Calculated properties

## Mg2Si in Fm-3m, on the r2SCAN structure
r2SCAN with independent particles and r2SCAN's gap, at long wavelengths results
refraction index: 3.66
optical birefringence: 0.000
experiment: refractive index = 3.65

## rhombohedral Bi2Te3 in #166, on the r2SCAN+rVV10 structure
HSE06 results
remark: on the structure from r²SCAN+rVV10, of the electrons alone, at long wavelengths
refraction index: 4.78
optical birefringence: 1.00
experiment: refractive index = 9.2 (single crystal, at 11000 nm, 118 K, infrared)

## AlN, on the r2SCAN structure
r2SCAN with independent particles and G0W0's gap, at 589 nm results
refraction index: 1.97
optical birefringence: 0.0361
experiment: refractive index = 2.19 (at 589 nm)

## chalcopyrite GaCuS2 in #122
LDA results
remark: of the electrons alone, at long wavelengths
refraction index: 2.97
optical birefringence: 0.000499
experiment: refractive index = 2.67 (chalcopyrite), size of the birefringence = 0.0057 (ne < no)

## gamma-CuBr in #216
revPBE results
remark: of the electrons alone, at long wavelengths
refraction index: 2.43
optical birefringence: 0.000
experiment: refractive index = 2.12 (cubic)

## rock-salt CaSe in #225
PBEsol results
remark: of the electrons alone, at long wavelengths
refraction index: 2.42
optical birefringence: 0.000
experiment: refractive index = 2.274 (B1, at 589 nm)

## BaSi2O5 in Pnma
revPBE+D3 results
remark: of the electrons alone, at long wavelengths
refraction index: 1.66
optical birefringence: 0.0333
experiment: refractive index = 1.617 (sanbornite (β, orthorhombic), at 589 nm, single value for biaxial crystal)

## brown phase CuNd2BaO5
PBEsol results
remark: of the electrons alone, at long wavelengths
refraction index: 2.40
optical birefringence: 0.134

## natisite-type TiLi2GeO5
r2SCAN results
remark: of the electrons alone, at long wavelengths
refraction index: 1.87
optical birefringence: 0.0827

## InI in Cmcm
revPBE results
remark: it relaxed far from the starting structure; of the electrons alone, at long wavelengths
refraction index: 1.99
optical birefringence: 0.625

## green phase CuEr2BaO5
PBE0 results
remark: of the electrons alone, at long wavelengths
refraction index: 2.04
optical birefringence: 0.0519

## perovskite ZrBaS3
PBE0 results
remark: of the electrons alone, at long wavelengths
refraction index: 2.72
optical birefringence: 0.0165

## aragonite CaCO3 in #62
LDA results
remark: of the electrons alone, at long wavelengths
refraction index: 1.74
optical birefringence: 0.179
experiment: refractive index = 1.63 (aragonite, at 589 nm, mean of principal indices), size of the birefringence = 0.155 (aragonite, at 589 nm)

## orthorhombic Ga2SrS4 in #70, on the r2SCAN structure
r2SCAN with independent particles and HSE06's gap, at 589 nm results
refraction index: 2.28
optical birefringence: 0.148

## rutile MnF2 in P42/mnm
HSE06+D3 results
remark: D3 may have made this false; of the electrons alone, at long wavelengths
refraction index: 1.51
optical birefringence: 0.0263
experiment: refractive index = 1.4 (single crystal, at 6000 nm), size of the birefringence = 0.029 (at 632 nm)

## chalcopyrite CdGeP2 in #122
LDA results
remark: of the electrons alone, at long wavelengths
refraction index: 3.60
optical birefringence: 0.0474
experiment: refractive index = 3.15 (chalcopyrite, at 10600 nm), size of the birefringence = 0.0135 (at 2100 nm, optically positive, prism)

## cubic TaYBa2O6 in #225
revPBE results
remark: of the electrons alone, at long wavelengths
refraction index: 2.14
optical birefringence: 0.000

## Li2MoO4 in R-3
HSE06 results
remark: of the electrons alone, at long wavelengths
refraction index: 1.63
optical birefringence: 0.00677

## tetragonal Ti10SrBa9O30 in #75, on the r2SCAN+rVV10 structure
r2SCAN results
remark: of the electrons alone, at long wavelengths
refraction index: 2.36
optical birefringence: 0.120

## orthorhombic FeBaF4 in #36
revPBE+D3 results
remark: of the electrons alone, at long wavelengths
refraction index: 1.64
optical birefringence: 0.0820

## wolframite-type MgWO4 in P2/c
BLYP results
remark: of the electrons alone, at long wavelengths
refraction index: 2.07
optical birefringence: 0.235
experiment: refractive index = 2.2027 (at 633 nm, greatest principal value, prism coupler)

## bixbyite In2O3 in Ia-3, on the r2SCAN structure
r2SCAN with spin-orbit coupling, by independent particles and with the shift to HSE06's gap, at 589 nm results
refraction index: 2.05
optical birefringence: 0.000
experiment: refractive index = 2.08 (cubic, Tl2O3 type, at 589.3 nm)

## ilmenite-type TiMgO3, on the r2SCAN structure
r2SCAN with independent particles and HSE06's gap, at 589 nm results
refraction index: 2.10
optical birefringence: 0.185
experiment: refractive index = 2.19 (geikielite (hexagonal), mean index)

## KCl
r2SCAN+rVV10 results
remark: of the electrons alone, at long wavelengths
refraction index: 1.51
optical birefringence: 0.000
experiment: refractive index = 1.5 (rounded value)

## triclinic Mo10Ag6O33 in #2
PBE0 results
remark: it relaxed far from the starting structure; of the electrons alone, at long wavelengths
refraction index: 1.98
optical birefringence: 0.191

## wurtzite ZnS in #186
PBE0 results
remark: of the electrons alone, at long wavelengths
refraction index: 2.25
optical birefringence: 0.0204
experiment: ZnS (wurtzite, P63mc): size of the birefringence = 0.004 (single crystal, at 1400 nm); ZnS (zincblende, F-43m): refractive index = 2.36 (single crystal, n0)

## rock-salt LiI, on the r2SCAN+rVV10 structure
HSE06 results
remark: on the structure from r²SCAN+rVV10, of the electrons alone, at long wavelengths
refraction index: 1.98
optical birefringence: 0.000
experiment: refractive index = 1.955 (at 589 nm, 298 K)

## sillenite-type Bi12GeO20
HSEsol results
remark: of the electrons alone, at long wavelengths
refraction index: 2.33
optical birefringence: 0.000
experiment: refractive index = 2.55 (body-centred cubic, at 510 nm, 298 K)

## cubic SrN2O6 in #205
revPBE+D3 results
remark: of the electrons alone, at long wavelengths
refraction index: 1.58
optical birefringence: 0.000
experiment: refractive index = 1.587 (powder, at 589 nm, grain immersion)

## fluorite-type SrCl2 in #225
PBEsol results
remark: of the electrons alone, at long wavelengths
refraction index: 1.74
optical birefringence: 0.000
experiment: refractive index = 1.65 (at 589 nm)

## cubic Ti4CdCu3O12 in #204
RPBE results
remark: of the electrons alone, at long wavelengths
refraction index: 3.23
optical birefringence: 0.000

## lithiophilite (MnLiPO4)
revPBE results
remark: of the electrons alone, at long wavelengths
refraction index: 1.78
optical birefringence: 0.0398
experiment: refractive index = 1.673 (lithiophilite, at 589 nm, middle principal value), size of the birefringence = 0.014 (lithiophilite, at 589 nm, approximate maximum birefringence)